Simulation summary

- rock-salt NaBr: HSE03 calculated E_gap 5.21 eV [experimental value: band gap = 7.5 eV (NaCl structure, approximate value)]
- trigonal La2YLuO6 (lanthanum yttrium lutetium oxide) (space group P3m1), at 1.5 GPa: HSE06@PBE calculated E_gap 5.59 eV
- monoclinic ordered Mg0.25Cd0.25Zn0.5O (space group C2), Amm2 order: PBE0 calculated E_gap 2.99 eV
- wurtzite InAs, +1% biaxial strain in the (0001) plane: DFT (PBE) calculated E_gap 0.00 eV [experimental value: InAs (wurtzite, P63mc): band gap = 0.44 eV (nanostructure, 300 K, polarized photocurrent spectroscopy)]
- rhombohedral ordered In0.25Ga0.75P (space group R3m): HSE06 hybrid DFT calculated E_gap 1.97 eV
- zinc-blende ZnSe: GW (G0W0@PBE) calculated E_gap 2.11 eV [experimental value: band gap = 2.58 eV (298 K, direct)]
- rhombohedral ordered Ta0.5Nb0.5C (space group R-3m), at 5 GPa: DFT (PBE) calculated E_gap 0.00 eV
- hexagonal GaP, +1.5% biaxial strain in the (0001) plane, other dimensions held: HSE06@PBE calculated E_gap 1.89 eV [experimental value: GaP (P63mc): band gap = 2.19 eV (nanostructure, film, 10 K, photoluminescence excitation)]